## tungsten, (111) surface plane, slab thickness = 5.5 Å
PBEsol results
work function φ: 4.29 eV
experiment: work function 4.46 eV (single crystal, (111) face, field emission)

## YCo4Ni [No. 65]
PBE results
theoretical electronic band gap: 0.00 eV

## CuSn4 [No. 68]
PBEsol results
ΔHf: -0.03 eV atom⁻¹

## Hf4Nb2CN5 [No. 164], O_N (site 3 of 3), 20% O substitution
PBEsol results
cell length a: 3.069 Å
lattice parameter c: 16.45 Å
average nearest-neighbor distance at the 6-coordinate dopant site: 2.274 Å
volume change per atom: 0.245 %

## niobium monoxide [No. 221], V_Nb⁰, supercell of 24 atoms
r2SCAN results
density of states N(E) averaged over approximately EF ± 0.4 eV: 0.336 states/eV per atom

## MgCu2 [No. 227], Mg_Cu⁰, supercell of 24 atoms
r2SCAN results
mean outward NN displacement Δr around the defect: 0.045 Å
maximum displacement of a host atom from its unrelaxed position: 0.078 Å

## As2Sb2Se2STe3 [No. 2]
r2SCAN+D3(BJ) results
theoretical electronic band gap: 0.27 eV

## Ga2TeSe [No. 160], 2D sheet, layer count 2
HSE06@PBE results
theoretical minimum vertical band gap: 1.638 eV
experiment: GaTe0.5Se0.5 (alloy, monoclinic, C2/m): band gap 1.8 eV (nanostructure, photoluminescence)

## θ-tantalum mononitride
rSCAN results
density of states N(E) averaged over approximately EF ± 0.4 eV: 0.040 states/eV per atom

## delta′-NbN [P63/mmc], neutral Nb vacancy, 36-atom cell
SCAN results
density of states N(E) averaged over approximately EF ± 0.4 eV: 0.240 states/eV per atom

## WMo [C2/m]
r2SCAN results
atomic volume: 15.8 Å³ per atom

## HfZrCN [No. 123], Bi_Hf, substitution level 1/8
PET-MAD-S 1.6 (machine-learned potential) results
substitution energy: 6.69 eV

## B3 aluminium phosphide, Se_P, substitution level 1/27
LDA results
remark: doubtful: it includes the strain energy of another functional's geometry
substitution energy: 0.37 eV

## TiO2 [P6222], (10-11) surface, 3.9 Å film
HSE06 results
electron affinity: 4.24 eV
experiment: TiO2 (rutile, P42/mnm): electron affinity 4 eV

## MoReS4 [No. 6], 2D sheet, number of layers: 1
PET-OMat-S (machine-learned potential) results
remark: doubtful: it includes the strain energy of another functional's geometry
ΔHf: -0.63 eV atom⁻¹

## calcium selenate [No. 88], (001) surface plane, slab thickness = 8.7 Å
PBEsol results
average nearest-neighbor distance: 1.784 Å
slab thickness between the outermost nuclei: 7.674 Å
smallest interatomic separation: 1.654 Å

## hexagonal zinc telluride [No. 186], I_Te, substitution level 1/18
PBEsol results
cell length a: 4.316 Å
lattice parameter c: 7.025 Å
average nearest-neighbor distance at the 4-coordinate dopant site: 2.841 Å
volume change per atom: 1.496 %

## IrPtSi2 [No. 11], (010) surface plane, slab thickness = 3.5 Å
LDA results
work function φ: 4.80 eV

## orthorhombic tungsten diphosphide, (010) surface plane, slab thickness = 11.1 Å
PBEsol results
E_surf: 1.71 J m-2

## molybdenum mononitride [No. 194], (10-10) surface plane, slab thickness = 4.9 Å
r2SCAN+D3(BJ)-ATM results
E_surf: 2.34 J m-2

## HgCdSeTe [No. 160], (11-20) surface plane, slab thickness = 6.8 Å
PBE+D3 results
theoretical minimum vertical band gap: 1.113 eV

## indium monoselenide [No. 160], 2D sheet, layer count 3
LDA (VWN) results
theoretical electronic band gap: 0.65 eV
experiment: InSe (R3m): band gap 1.62 eV (nanostructure, 4 layers, 300 K, Photoluminescence)

## WMoSi4 [No. 67], (110) surface plane, slab thickness = 5.9 Å
PBEsol results
work function φ: 4.90 eV

## NbWS2Se2 [No. 8], 2D sheet, layer count 2
optB88-vdW results
theoretical electronic band gap: 0.00 eV